Benchmark for MoHC2O3Cl6 (P-1)

### Volume
| source | value | notes |
|---|---|---|
| r²SCAN+U+rVV10 | 19.42 Å³/atom | calculated |
| lab | 19.58 Å³/atom | 100 K, diffraction |